wurtzite InN (space group No. 186), at 3 GPa / PBEsol / V/N 15.2 Å³ per atom [lab value: InN (P63mc) at ambient pressure: volume = 15.39 Å³/atom (diffraction)]